Computed values

1. LaMn7O12 in Im-3: HSE12 largest single-site spin moment (m$_{max}$) 3.740 μ_B; vs lab value: LaMn7O12 (C2/m): ordered moment = 3.86 μB (for Mn, the largest, on the A-site manganese, at 1.5 K, by neutron diffraction, on a powder)
2. CoTiGe in P31m, Mo substituting for Ge (Mo$_\text{Ge}$) (next to 3 Co and 6 Ti), 1 in 9: DFT (LDA) DOS within ~0.4 eV of E$_{F}$ 0.854 states/eV per atom, total spin moment m$_{s}$ of the cell 0.007 μ_B, largest single-site spin moment (m$_{max}$) 0.001 μ_B
3. BiSbSeTe$_{2}$, P substituting for Sb (P$_\text{Sb}$) in a sheet, 1 in 7: DFT-HSE06 (remark: doubtful) EA 4.39 eV
4. Al$_{5}$NiHf in P4/mmm, neutral Ni self-interstitial (Ni$_\text{i}$), 28-atom cell: DFT-HSE06 DOS within ~0.4 eV of E$_{F}$ 0.295 states/eV per atom
5. AuCaSrSi$_{3}$ in Fmmm, As substituting for Si (As$_\text{Si}$) (site 1 of 2), 1 in 12: SG4 DOS within ~0.4 eV of E$_{F}$ 0.260 states/eV per atom
6. ScYN$_{2}$ in Cmmm, C substituting for N (C$_\text{N}$) (site 4 of 4), 1 in 24: r²SCAN+rVV10 substitution energy E$_{sub}$ 4.25 eV
7. In4Ga4Se7Te in Pm, Pb substituting for In (site 1 of 4), 12.5% Pb: HSE06+D3(BJ) computed maximum bandgap in the neighbourhood of the Fermi energy 0.252 eV, computed energy gap between occupied and unoccupied states 0.000 eV
8. ordered Mg$_{0.5}$Cd$_{0.5}$CuO$_{2}$ in Cmmm: DFT-r2SCAN (remark: doubtful: a missing or small moment may come from starting with too little spin, or none) computed bandgap 0.00 eV